Calculated properties

With the RPA on the volume (on r2SCAN's orbitals), we obtain for ScHfSi2 [Amm2] a V0 (RPA) of 17.31 Å3/atom. With the RPA on the volume (on r2SCAN's orbitals), we obtain for Al4SnO8 [C2/m] a V0 (RPA) of 10.60 Å3/atom. With the RPA on the volume (on r2SCAN's orbitals), we obtain for β-CsBiS2 a V0 (RPA) of 33.09 Å3/atom. With the RPA on the volume (on r2SCAN's orbitals), we obtain for Li7TaO6 [P1] a V0 (RPA) of 8.92 Å3/atom. With the RPA on the volume (on r2SCAN's orbitals), we obtain for Ge3Te4 [R-3m] a V0 (RPA) of 26.89 Å3/atom. With the RPA on the volume (on r2SCAN's orbitals), we obtain for ScAgGe [P-62m] a V0 (RPA) of 18.12 Å3/atom. With the RPA on the volume (on PBEsol's orbitals), we obtain for Na2O [Fm-3m] a V0 (RPA) of 14.15 Å3/atom. As measured, Na2O (Fm-3m) has a volume of 14.25 Å³/atom (diffraction). With the RPA on the volume (on r2SCAN's orbitals), we obtain for ZrFeCo [Imma] a V0 (RPA) of 14.41 Å3/atom. With the RPA on the volume (on r2SCAN's orbitals), we obtain for Au7Tl2 [R-3m] a V0 (RPA) of 20.75 Å3/atom. Calculations on NaSbTeO6 [Imma] with the RPA on the volume (on PBEsol's orbitals) yield a V0 (RPA) of 14.53 Å3/atom. Calculations on MgHgSi2P4 [I-4] with the RPA on the volume (on r2SCAN's orbitals) yield a V0 (RPA) of 20.82 Å3/atom. Calculations on NbFeB2 [Pnma] with the RPA on the volume (on r2SCAN's orbitals) yield a V0 (RPA) of 9.83 Å3/atom. Calculations on HfTi3 [P63/mmc] with the RPA on the volume (on r2SCAN's orbitals) yield a V0 (RPA) of 18.79 Å3/atom. With the RPA on the volume (on PBEsol's orbitals), we obtain for Na2Zn2Si2O7 [Ama2] a V0 (RPA) of 12.43 Å3/atom. With the RPA on the volume (on PBEsol's orbitals), we obtain for NaInO [Cmcm] a V0 (RPA) of 17.06 Å3/atom. With the RPA on the volume (on r2SCAN's orbitals), we obtain for Mg3V2O8 [Cmce] a V0 (RPA) of 11.05 Å3/atom.